Simulation summary

* Nb2F5 in #229: r²SCAN average volume per atom 13.1 Å^3/atom; vs experiment: volume = 13.08 Å³/atom (diffraction)
* Lu1.5Sc0.5O3 in #206, configurationally random alloy: r²SCAN average volume per atom 13.4 Å^3/atom